DFT results

In the lab, Pt (Fm-3m) shows a = 3.923 Å (cubic, 300 K). revTPSS predicts that Pt (Fm-3m) has an a of 3.915 Å.
HSE06 gives Mn₃O₄ (I4₁/amd) an isotropic modulus of rigidity of 52.8 GPa, a Young's modulus of a randomly oriented polycrystal of 141 GPa, an aggregate Poisson's ratio of 0.333, a C11 of 285 GPa, a C12 of 81.7 GPa and a C13 of 101 GPa.
When ClK (Fm-3m) is measured, the band gap is 8.5 eV (NaCl type). B3LYP predicts that rock salt ClK (Fm-3m) has a computed direct gap E_g^dir of 6.60 eV.
As measured, Li2Te (Fm-3m) has a = 6.517 Å (antifluorite). rVV10 predicts that antifluorite Li2Te (Fm-3m) has an a of 6.536 Å.
revPBE+D3 predicts that GdO₃Sc (Pnma) has a formation energy of -3.53 eV per atom.
PBE predicts that CCr₂Ge MAX phase has a formation energy of -0.09 eV per atom.
In experiments on ZnAs2 (P21/c), the band gap is 0.92 eV. LC-ωPBE gives ZnAs2 (P21/c) (on the r2SCAN structure) a computed electronic band gap of 5.12 eV.
Measurements on Cs2Ge3Se8Zn (P212121) find a volume of 30.14 Å³/atom (293 K, diffraction). r2SCAN+rVV10 gives Cs₂Ge₃Se₈Zn (P2₁2₁2₁) an average volume per atom of 29.9 Å³ per atom.
As measured, CdCs2Ge3S8 (P212121) has a band gap of 3.38 eV (orthorhombic). r2SCANh predicts that CdCs₂Ge₃S₈ (P2₁2₁2₁) has a computed electronic band gap of 3.49 eV.
In experiments on Ni3O8V2 (Cmce), the ordered moment is 2.28 μB (single crystal, for Ni, 0.1 K, single-crystal neutron diffraction). vdW-DF2 predicts that Ni₃O₈V₂ (Cmce) has a spin magnetic moment μ_S on the nickel atom of 1.51 Bohr magnetons.
In experiments on AlNTi2 (P63/mmc), a = 2.99, c = 13.61 Å. PBEsol predicts that AlNTi₂ (P6₃/mmc) has an a of 2.963 Å and a lattice constant c of 13.533 Å.
When Mg2Sn (Fm-3m) is measured, the bulk modulus is 41 GPa. vdW-DF-cx predicts that antifluorite Mg2Sn (Fm-3m) has a K_0 of 43 GPa.